formula, symmetry, system, measured, theory, remark, result
Cd3ZnS2Te2, Pmm2, -, -, PBEsol, without LO-TO splitting, highest optical phonon frequency at Γ 266 cm-1
BaAl2TiO6, P4/mmm, -, -, LAK, -, mh* (harmonic average over directions) 2.017 m_0
AuBe5-type UNi5, -, +1% (001) biaxial strain, -, PBEsol, -, min. optical phonon freq. at Γ (imag. as negative) 87.77 cm-1
Mo3Al4, I4/mmm, -, -, PET-OMat-S (machine-learned potential), -, volume per atom 15.4 Å3/atom
MnFeIr2Co2Pb2, P-4m2, -, -, PET-OMat-S (machine-learned potential), -, bulk elastic modulus 146 GPa
Cs6TaNbTe8, P-43m, -, -, HLE17, -, mh* (harmonic average over directions) 1.613 m_0
FeCu7, I4/mmm, -, -, HSE06, -, volume per atom 12.3 Å3/atom
Rb2Ga2As2O, C2/m, -, -, PBEsol, -, electron effective mass m* 0.25 m_0
MnNi2, Pnma, on the lattice of MnPd2, -, PBEsol+DMFT, -, maximum PM-phase persistent d-shell moment 3.867 μ_B; largest instantaneous d-electron local moment 3.962 μ_B
WCrO6, P4/nmm, at a pressure of 10 GPa, -, r²SCAN, -, volumetric change -10.71 %
Gd3AlO, P-4m2, -, -, HSE12s, -, magnetic moment per atom 0.00 μ_B/atom
TbPtC2, Amm2, [100] axis strained uniaxially by +1%, -, r²SCAN, "doubtful: the cells may be in different spin or electronic states, so their differences needn't come from the stated change", DOS within ~0.2 eV of EF 1.183 states/eV per atom; Fermi velocity averaged over the Fermi surface 1.026 10⁵ m/s; near-EF spin polarization -84.58 %; largest atomic spin magnetic moment 5.686 μ_B
BaZnAlGa2, Imm2, -, -, PET-OMAD-S (machine-learned potential), -, min. optical phonon freq. at Γ (imag. as negative) 72.83 cm-1
β-lead(II) oxide, -, at a pressure of 2 GPa, "PbO (Pbcm): a = 5.876, b = 5.476, c = 4.743 Å (diffraction, on the paper's own axes); PbO (massicot, Pbcm) at ambient pressure: density = 9.642 g/cm³ (X-ray density)", r2SCAN+rVV10, -, a 5.742 Å; b 5.360 Å; c-axis lattice parameter 4.708 Å; density ρ 10.23 g/cm³; avg. NN distance rNN 2.231 Å; shortest bond length from Pb to its first coordination sphere 2.231 Å
ZrTiAs2Se2, C2/c, -, -, PET-OMAD-S (machine-learned potential), -, enthalpy of formation -1.02 eV per atom
PbB2Te4, I422, -, -, HSE06, -, volume per atom 27.5 Å3/atom
Zr2SOH2Br2, Pm, -, -, mTASK, -, electron effective mass m* 1.94 m_0
tetradymite-type Bi2Te2Se, R-3m, [1-100] axis strained uniaxially by -0.75%, -, HSE06+D3, -, mean transverse normal strain 0.183 %
Fe5Pt4Ni, Pmmm, "+3.6% biaxial strain in the (001) plane, other dimensions held", -, PBEsol, -, magnetic moment per atom 1.66 μ_B/atom
BeCd6Se5Te2, R3m, -, -, PBEsol, -, enthalpy of formation -0.49 eV per atom
FeIr8, I4/mmm, -, -, SevenNet-0 (machine-learned potential), -, volume per atom 14.1 Å3/atom
URuSb2, P4/nmm, -, -, LDA, -, enthalpy of formation -0.25 eV per atom
Na2H4BO4Cl, P4/nmm, -, -, DD-r2SCANH, -, theoretical energy gap 9.33 eV
strontium astatide, P-3m1, lattice fixed to that of CaAt2, -, DD-RSH-CAM, -, theoretical lowest direct band-gap energy E_dir 4.717 eV